Simulation summary

crystal; symmetry; case; functional; remark; result; measured
orthorhombic ordered Hf0.25Zr0.25Ti0.5O2; C222; -; r2SCAN; -; E_form -3.57 eV per atom; -
NaCl-type BaTe; -; uniaxial [001] strain of +1.2%; r2SCAN; -; average volume per atom 44.9 Å³ per atom; unstrained BaTe (Fm-3m): volume 42.62 Å³/atom (diffraction)
MnP; P63/mmc; -; PBE; -; "calculated density 5.467 g/cc; mean NN distance 2.355 Å; unit-cell edge length a 3.371 Å; c-axis lattice parameter 5.302 Å; average nearest-neighbor distance at the 6-coordinate P site 2.355 Å"; MnP (Pnma): density 5.71 g/cm³
rhombohedral AgNO3; R-3c; -; r2SCAN; -; average volume per atom 9.3 Å³ per atom; AgNO3 (Pbca): volume 12.97 Å³/atom (diffraction)
LuNbO4; P-4m2; -; vdW-DF2; -; computed band gap 1.47 eV; -
trigonal LiScS2; P3m1; using the LiAlS2 cell parameters; GW (G0W0@PBE); -; computed minimum vertical band gap 4.183 eV; -
monoclinic MnFe2Co; C2/m; uniaxially strained by -3.6% along [100], zero transverse strain; SevenNet-0 (machine-learned potential); doubtful: it relaxed to a cell whose proportions differ from the given one's by over 8%; "E(ε) − E(0) 15.30 meV per atom; uniaxial stress (+ tensile, − compressive) -12.65 GPa"; -
trigonal Ti3MoS7Se; P3m1; uniaxial [11-20] strain of +3.6%; r2SCAN; doubtful; density of states within about 0.4 eV of the Fermi energy 0.230 states/eV per atom; -
orthorhombic Se; Pbam; -; r²SCAN+D3(BJ); doubtful; Fermi velocity averaged over the Fermi surface 11.53 10⁵ m/s; -
trigonal ordered MoS0.75Te1.25; P3m1; -; LDA; -; E_form -0.54 eV per atom; -
monoclinic YSc2AlN4; Cm; +2% biaxial strain parallel to (001), zero out-of-plane strain; rev-vdW-DF2; -; computed minimum vertical band gap 1.150 eV; -
orthorhombic Ba3Ti2SnO9; Cmmm; biaxial ε_∥ = -2%, (001) plane; PBE; doubtful; directional harmonic mean hole mass ⟨1/m_h*⟩⁻¹ 1.136 m₀; -